Calculated properties

crystal; symmetry; case; measured; theory; remark; result
MnAs2O4; P2_1/c; -; -; r2SCAN+U; -; crystal density 4.10 g/cm³
Mn2WSi (manganese tungsten silicide); Fm-3m; -; -; r2SCAN; -; ΔE_f -0.13 eV atom⁻¹
gamma-cesium tin bromide; -; (111) facet; -; r2SCAN+rVV10; -; specific surface energy 0.20 J/m²
Zn3RuW4O16 (zinc ruthenium tungsten oxide); P2/c; -; -; r2SCAN+U; -; volume 11.0 Å3/atom
calcium hydroxide; P-3m1; -; -; the RPA on parting layers (on PBEsol's orbitals, with r2SCAN+rVV10's spacing and relaxation); -; ACFDT-RPA exfoliation energy E_exf 16.6 meV/Å²
Pt14CuGe; P-1; (12-1) surface; -; r2SCAN; -; specific surface energy 1.61 J/m²
EuBa26Ge12O3; I4/m; -; -; r2SCAN; the magnetic order is undecided; "highest magnetic moment on any atom 6.70 μ_B; magnetization 0.05 T; energy gain of the FM state over the most stable alternative spin configuration 0.0 meV per magnetic atom"
MgNi21Pt42Ag8; P3m1; -; -; r2SCAN; -; ΔE_f -0.13 eV atom⁻¹
Ru2ZrAl; P4/mmm; -; -; r2SCAN; -; net magnetization 0.00 μB per atom
NiS; P42/m; slab: large; -; r2SCAN; -; r²SCAN adsorption energy of H -0.30 eV
tetragonal dysprosium niobate; -; Zr(Nb) defect; -; derived from HSE06, and from the study of a defect (r2SCAN, against HSE06's band edges, with one trapped carrier's self-interaction removed); 4f levels left out; distance from the dopant's acceptor transition level to the nearer of the VBM and CBM 0.97 eV
Rb2LiCuMg2Te4; C222; -; -; r2SCAN+rVV10; -; decomposition energy ΔE_d (compound minus competing phases) 10 meV per atom
Mg6PtO8 (magnesium platinum oxide); Cmcm; -; -; HSE06; -; net magnetization 0.00 μB per atom
Au; Fm-3m; -; bulk modulus = 173.2 GPa (298 K, isothermal); r2SCAN; -; bulk modulus K 154 GPa
BaIn2O4 (barium indium oxide); Fd-3m; -; BaIn2O4 (monoclinic, P21/c): band gap = 2.8 eV (powder, diffuse reflectance); HSE06; -; "computed minimum direct band gap 3.28 eV; crystal density 6.40 g/cm³; decomposition energy ΔE_d (compound minus competing phases) 51 meV per atom"
IrTe2; Pa-3; -; IrTe2 (P-3m1): density = 10.3 g/cm³ (X-ray density); r2SCAN; -; "crystal density 10.82 g/cm³; decomposition energy ΔE_d (compound minus competing phases) 98 meV per atom; cohesive energy of the solid 4.13 eV atom⁻¹; N(E_F) 0.78 per eV per atom"